Simulation summary

| compound | symmetry | system | experiment | functional | remark | result |
|---|---|---|---|---|---|---|
| Ba2V3O9 | #4 | - | volume 14.70 Å³/atom (diffraction) | SevenNet-0 (machine-learned potential) | - | mean atomic volume 16.0 Å³ per atom |
| SrCa3Ag6Al2 | #160 | - | - | HSE | - | electronic density of states near the Fermi level (within about 0.4 eV) 0.432 states/eV per atom |
| MnGa2S4 | I-4 | - | band gap 3.75 eV (single crystal, along c, spectroscopic ellipsometry) | MGGAC | - | theoretical band gap 2.69 eV |
| RuCu8 | I4/mmm | at 12 GPa | - | GGA-PBEsol | without LO-TO splitting | ω_max(Γ) 272 1/cm |
| NiAs-type TiAs | #194 | under 8 GPa pressure | - | r²SCAN | - | electronic density of states near the Fermi level (within about 0.2 eV) 0.713 states/eV per atom; Fermi-surface average of vF 3.341 10⁵ m/s; orientationally averaged unscreened plasma frequency 3.675 eV; unscreened plasma energy in the basal plane 3.190 eV; ħω_p,c 4.489 eV; direction-averaged resistivity scaling figure of merit (ρ0λ) 12.72 10⁻¹⁶ Ω m² |
| W2N | #194 | - | - | r²SCAN | without LO-TO splitting | ω_max(Γ) 573 1/cm |
| ScZr2N3 | #71 | - | - | r²SCAN | - | electronic density of states near the Fermi level (within about 0.2 eV) 0.258 states/eV per atom; orientationally averaged unscreened plasma frequency 6.988 eV; direction-averaged resistivity scaling figure of merit (ρ0λ) 9.546 10⁻¹⁶ Ω m² |
| ScHfP2 | #166 | - | - | GGA-PBEsol | - | bulk modulus B 127 GPa |
| LiCuSe | #216 | - | - | PET-OMat-S (machine-learned potential) | - | formation energy -0.65 eV atom⁻¹ |
| Li2H6PtO6 | #147 | -0.75% biaxial strain parallel to (0001) | - | GW (G0W0@HSE06) | - | theoretical band gap 6.12 eV |
| Ag2Cu3 | #166 | - | - | DFT-LDA | - | electronic density of states near the Fermi level (within about 0.2 eV) 0.266 states/eV per atom |
| BaAu2BAs | #107 | lattice parameters set to BaIr2BAs values | - | r2SCAN+D3(BJ) | - | theoretical band gap 0.00 eV |
| Nb3VW2 | #156 | - | - | HSE | - | electronic density of states near the Fermi level (within about 0.4 eV) 0.785 states/eV per atom; maximum zone-centre phonon frequency ω_max of the modelled cell 277.1 1/cm; mixing energy relative to V2W and Nb2W in the P-3m1 structure 34.96 meV per atom |
| half-Heusler ScPdBi | #216 | - | - | rSCAN | - | theoretical band gap 0.25 eV |
| KSrRhF6 | #149 | +1% biaxial strain parallel to (11-20) | - | DFT-LDA | - | theoretical Eg^dir 1.864 eV |
| Fr3OI | #194 | - | - | r²SCAN | - | unit cell dimension a 8.315 Å; cell parameter along the c axis 7.304 Å; ρ 6.166 g/cm3; mean nearest-neighbour (NN) spacing 3.149 Å; mean I–neighbor distance (12 nearest neighbors) 4.308 Å |
| BeZn2SeTe2 | #186 | lattice parameters set to BeZn2STe2 values | - | GGA-PBEsol | without LO-TO splitting | ω_max(Γ) 540 1/cm |
| Y3Zn2In | #123 | - | - | GGA-PBEsol | - | lowest optical phonon frequency at Γ (imaginary shown as negative) 73.83 1/cm |
| Li2Ta2SeS3 | #156 | ε_[1-100] = -0.75%, uniaxial | - | r²SCAN | - | unit cell dimension a 3.366 Å; cell parameter along the c axis 13.13 Å; ρ 7.071 g/cm3; mean nearest-neighbour (NN) spacing 2.514 Å; shortest Se–neighbor distance in the first coordination shell 2.586 Å; longest Se bond length in the first coordination shell 2.658 Å |
| B2 TiCu | Pm-3m | - | - | GGA-PBEsol | doubtful: a missing or small moment may come from starting with too little spin, or none | electronic density of states near the Fermi level (within about 0.2 eV) 1.856 states/eV per atom; Fermi-surface average of vF 2.005 10⁵ m/s |
| NbCo4Al | F-43m | - | - | MACE-MPA-0 (machine-learned potential) | - | mean atomic volume 12.2 Å³ per atom |
| MgLaRu2Ge2 | #99 | - | - | GGA-PBEsol | - | bulk resistivity at room temperature 62.8 μΩ-cm |
| KInGe2O6 | #15 | - | - | r²SCAN | - | ε(0) 7.9 |
| V2Pd8NiRu | #12 | ε_[010] = +0.8%, uniaxial | - | HSE | - | electronic density of states near the Fermi level (within about 0.4 eV) 0.695 states/eV per atom; ΔE vs. the undeformed cell 0.445 meV per atom; uniaxial stress (tension positive) 1.199 GPa |